First-principles data

ordered GeSe0.5Te0.5, free-standing 2D crystal, +1.5% uniaxial strain along a shortest lattice vector by DFT-PBEsol (remark: doubtful) → conduction band minimum below the vacuum level 3.74 eV
Cu3 Nb1 Se1 Te3 (R3m) by MACE-MPA-0+D3(BJ) (machine-learned potential) → incompressibility 33 GPa
C15 ScIr2 (Fd-3m) by r2SCAN+SOC → average DOS within approximately ±0.2 eV of the Fermi level 0.693 states/eV per atom
Pt4 S7 Se3 Zr1 (P3m1), -0.8% biaxial strain in the (0001) plane by DFT-HSE06 → theoretical energy band gap 0.24 eV
Cu2 Ge1 Se3 Te1 Zn1 (Cm) by SevenNet-l3i5 (machine-learned potential) (remark: without LO-TO splitting) → highest phonon wavenumber at q = 0 (without LO–TO splitting) 235 cm-1
TaRh (P4/nmm) by SCAN+rVV10 → theoretical energy band gap 0.00 eV [observed: TaRh (phase not stated): band gap = 0 eV (a metal, no gap)]
ordered Mg0.5Zn0.5Se (Aem2) by DFT-HSE06 → E − E(I-42d ordering) -0.045 meV/atom
La2Sn2O7 (Fd-3m) by DFT-r2SCAN → a-axis length 10.73 Å, ρ_calc 6.748 g/cm³, mean NN distance 2.147 Å, minimum first-shell distance around Sn 2.081 Å, d_max from Sn to its first coordination shell 2.081 Å [observed: a = 10.697 Å (cubic pyrochlore, powder XRD)]
Hf1 S6 V1 Zr1 (Cm), spins alternating (010) planes by rVV10 → ρ_calc 4.431 g/cm³, mean NN distance 2.478 Å
Ca6NAsBi2 (Fm-3m) by DFT-PBEsol → formation energy per atom -1.03 eV per atom
MgZn5STe3Se2 (Pm) by DFT (LDA) → volume 24.4 Å³ per atom
Ag2 B2 S3 Se1 (P1), P1 order with 42% unlike pairs by DD-PBE0 → theoretical energy band gap 2.60 eV